DFT results

compound, space group, case, method, result, experimental value
ordered Ta₁.₅Nb₀.₅O₅, No. 6, under uniaxial strain of +1.5% in the [001] direction, GGA-PBE, length of lattice vector a 6.829 Å; lattice parameter b 3.881 Å; c-axis lattice parameter 7.851 Å; ρ 6.641 g/cm^3; mean distance to the closest neighbouring atom 1.941 Å; shortest bond length from O to its first coordination sphere 1.869 Å, -
MnFe₂ intermetallic, No. 164, (0001) plane strained biaxially by -3%, r²SCAN, magnetic moment per atom 1.9 μB/atom, -
AlB₃N₄, No. 44, -, SevenNet-0+D3(BJ) (machine-learned potential), V/N 10 Å³ per atom, -
CClLaN₂, No. 11, (001) plane strained biaxially by +3%, GGA-PBEsol, length of lattice vector a 5.467 Å; lattice parameter b 4.104 Å; c-axis lattice parameter 7.289 Å; ρ 4.428 g/cm^3; mean distance to the closest neighbouring atom 1.852 Å; shortest bond length from La to its first coordination sphere 2.554 Å, "CClLaN2 (P21/m): a = 5.33, b = 4.03, c = 7.545 Å (single crystal, 293 K, single-crystal X-ray diffraction, on the paper's own axes)"